{"formula": "Be5 Cd3 Hg3 S12 Zn1", "sg": "P31m, no. 157", "xc": "r2SCAN meta-GGA", "crystallographic density Dx [g/cm3]": 4.931, "mean nearest-neighbour distance [angstrom]": 2.270, "lattice parameter a [angstrom]": 6.557, "unit-cell edge length c [angstrom]": 12.97, "mean Zn–neighbor distance (4 nearest neighbors) [angstrom]": 2.388, "mean Be–neighbor distance (4 nearest neighbors) [angstrom]": 2.212}
{"formula": "FeNiB2", "sg": "Amm2", "case": "(010) surface, 8.7 Å film", "xc": "WC", "remark": "doubtful: it includes the strain energy of another functional's geometry", "surface energy [J m-2]": 3.4}
{"formula": "WS2", "sg": "Pmn21", "xc": "PW91", "remark": "doubtful: it includes the strain energy of another functional's geometry", "ΔEf [eV/atom]": -0.6, "lab value": "WS2 (P63/mmc): formation enthalpy = -259.4 kJ/mol (thermochemical tables)"}
{"formula": "Ga3Al2As3Sb2", "sg": "I-4m2", "xc": "SevenNet-0 (machine-learned potential)", "mean atomic volume [Å3/atom]": 26}
{"formula": "(110)-oriented Br2 Cs2 I4 Sn1 surface", "sg": "Imm2, no. 44", "case": "20.6 Å film", "xc": "DFT (PBE)", "mean nearest-neighbour distance [angstrom]": 3.068, "geometric slab thickness excluding atomic radii [angstrom]": 17.17, "min. internuclear distance [angstrom]": 2.658}
{"formula": "jacutingaite (Pt2HgSe3)", "case": "neutral missing mercury atom (VHg), 36-atom cell", "xc": "DFT-LDA", "density of electronic states g(E) within roughly 0.4 eV on either side of the Fermi level [states/eV per atom]": 0.200}
{"formula": "Mo1 Nb1 Re1 S6", "sg": "Cm, no. 8", "case": "ultrathin sheet, 2 layers", "xc": "PBE+D3(BJ)", "remark": "doubtful", "electron affinity (EA) [eV]": 4.5}
{"formula": "In1 Sb1 Te3", "sg": "R3m, no. 160", "case": "neutral tellurium antisite on the indium site (TeIn), 35-atom cell, from the pure elements", "xc": "optB88-vdW", "remark": "doubtful: it includes the strain energy of another functional's geometry", "formation enthalpy [eV]": 1.1}
{"formula": "Ge1 Mn8 Ru4 Si3", "sg": "P-43m, no. 215", "xc": "vdW-DF", "remark": "doubtful", "density of electronic states g(E) within roughly 0.4 eV on either side of the Fermi level [states/eV per atom]": 0.478, "largest local magnetic moment (spin contribution) [Bohr magnetons]": 2.542}
{"formula": "HfZr2S6", "sg": "P-3m1", "case": "(10-10) surface, 8.1 Å film", "xc": "HSE06 hybrid DFT", "electron affinity (EA) [eV]": 5.1}
{"formula": "Al1 As3 Ga1 In1", "sg": "Imm2, no. 44", "xc": "DFT (PBE)", "theoretical bandgap energy [eV]": 0.3}
{"formula": "(100)-oriented Co1 Fe1 Pd1 surface", "sg": "I4mm, no. 107", "case": "4.2 Å film", "xc": "DFT (PBE)", "density of electronic states g(E) within roughly 0.2 eV on either side of the Fermi level [states/eV per atom]": 0.954, "spin polarization around the Fermi energy [%]": -60.77, "largest local magnetic moment (spin contribution) [Bohr magnetons]": 3.005}
{"formula": "(110)-oriented tetragonal BaO2 surface", "sg": "I4/mmm, no. 139", "case": "16.0 Å film", "xc": "r2SCAN meta-GGA", "E_vac − E_VBM [eV]": 3.3}
{"formula": "(100)-oriented tetragonal double perovskite Sr2GaSbO6 surface", "case": "5.5 Å film", "xc": "DFT (PBEsol)", "surface energy [J m-2]": 1.0}
{"formula": "CrB-type ScSi", "sg": "Cmcm, no. 63", "xc": "DFT (PBE)", "remark": "doubtful: it includes the strain energy of another functional's geometry", "ΔEf [eV/atom]": -0.8}
{"formula": "hexagonal diamond (C)", "xc": "PBE+D3(BJ)", "theoretical min. direct gap [eV]": 4.975, "lab value": "C (Fd-3m): smallest direct gap = 7.06 eV (extrapolated to 0 K, by spectroscopic ellipsometry, on type IIa diamond, or 7.14 eV by another analysis of the spectra)"}
{"formula": "AlB2-type NbB2", "sg": "P6/mmm", "case": "Zr substituting for Nb, 1 in 8", "xc": "DFT (PBEsol)", "substitution energy [eV]": -0.9}
{"formula": "Zn", "case": "(0001) thin film, about 7 Å thick", "xc": "RPBE", "workfunction [eV]": 4.0}
{"formula": "S4 Ta1 W1", "sg": "C2/m, no. 12", "xc": "PBE+D3(BJ)", "mean atomic volume [Å3/atom]": 18}
{"formula": "(001)-oriented Ru surface", "sg": "Fm-3m, no. 225", "case": "3.8 Å film", "xc": "DFT (PBEsol)", "mean nearest-neighbour distance [angstrom]": 2.496, "geometric slab thickness excluding atomic radii [angstrom]": 1.638, "min. internuclear distance [angstrom]": 2.496}
{"formula": "Mo1 Se1 Te1", "sg": "P-3m1, no. 164", "case": "ultrathin sheet, 4 layers", "xc": "r²SCAN+D3(BJ)", "E_vac − E_VBM [eV]": 5.1}
{"formula": "Mg2GeSiO6", "sg": "R3", "case": "neutral O vacancy (site 1 of 2), 40-atom cell, from the pure elements", "xc": "SevenNet-l3i5 (machine-learned potential)", "formation enthalpy [eV]": 5.0}
{"formula": "(11-20)-oriented Au1 In1 Se2 surface", "sg": "R3m, no. 160", "case": "8.6 Å film", "xc": "DFT (PBEsol)", "surface energy [J m-2]": 0.2}
{"formula": "Al1 N2 Sc1", "sg": "R3m, no. 160", "case": "neutral aluminum self-interstitial (Al_i), 28-atom cell", "xc": "DFT-LDA", "remark": "doubtful", "total spin moment ms of the cell [Bohr magnetons]": 0.001, "largest local magnetic moment (spin contribution) [Bohr magnetons]": 0.002}